When cubic MgAgZnSn (#216) is calculated with LAK (remark: doubtful: it includes the strain energy of another functional's geometry), the formation enthalpy is 0.22 eV per atom. When CaCeFe2O6 (R32) (at 2 GPa) is calculated with PBEsol, the cell volume per atom is 10.5 Å3/atom. When tetragonal LiAu2P2 (#139) is calculated with r2SCAN, the cell volume per atom is 18.1 Å3/atom. When Ga5AlSb6 (P3m1) (-1.5% biaxial strain in the (11-20) plane) is calculated with PBEsol, the energy relative to the unstrained structure is 4.573 meV/atom and the direction-averaged in-plane stress σip (positive for tension) is -1.682 GPa. When trigonal Ge2SbInS5 (#156) is calculated with LDA (remark: doubtful: it includes the strain energy of another functional's geometry), the formation enthalpy is -0.40 eV per atom. In experiments on unstrained SiC (α, wurtzite, P63mc), the electron mass is 0.6 m_e. When 27R-carborundum (-1.6% uniaxial strain along [11-20]) is calculated with GFN1-xTB (tight binding), the electron effective mass m* is 0.57 m₀. When LiGaBr4 (Cmmm) (on the lattice of LiAlBr4) is calculated with PBE+D3(BJ), the avg. NN distance rNN is 2.532 Å and the average distance from the Ga site to its 6 nearest neighbors is 2.556 Å. We ran r2SCAN on rhombohedral PbGeCSe (#160) (at 2 GPa) and found that its theoretical lowest direct band-gap energy E_dir is 0.840 eV. Experimentally, ScN (Fm-3m) has a highest zone-centre phonon of 340.7 cm⁻¹ (film, spectroscopic ellipsometry). We ran PBE on zinc-blende scandium(III) nitride (at 4.5 GPa) (remark: without LO-TO splitting) and found that its top zone-centre optical mode is 508 cm⁻¹. When L12 PdFe3 is calculated with WC, the near-Fermi-level density of states (DOS, window half-width ≈ 0.2 eV) is 1.114 states/eV per atom, the mean carrier speed at the Fermi energy is 3.155 10⁵ m/s, the spin polarization P close to the Fermi level is -63.76 % and the largest local spin magnetic moment μ_spin is 2.680 μB. When orthorhombic CuGaSTe (#39) is calculated with PBE (remark: doubtful: it includes the strain energy of another functional's geometry), the formation enthalpy is -0.33 eV per atom. We ran PBE on rhombohedral NaInF4 (#166) and found that its formation enthalpy is -2.68 eV per atom. We ran PET-OMat-S (machine-learned potential) on orthorhombic Cs2Pb2Br5I (#65) (+0.8% biaxial strain in the (010) plane) and found that its energy relative to the unstrained structure is 0.762 meV/atom and its direction-averaged in-plane stress σip (positive for tension) is 0.334 GPa. When triclinic Li2CoTiO4 (#1) (P1 order) is calculated with HSE06 (remark: not the ground state), the net spin moment is 0.38 μ_B/atom. When cubic lead(II) zirconate (#221) (started as Pm-3m) is calculated with PBE, the formation enthalpy is -2.44 eV per atom. When cubic Ca2AuAs (#225) (-3% biaxial strain in the (110) plane) is calculated with HSE06, the theoretical lowest direct band-gap energy E_dir is 0.353 eV.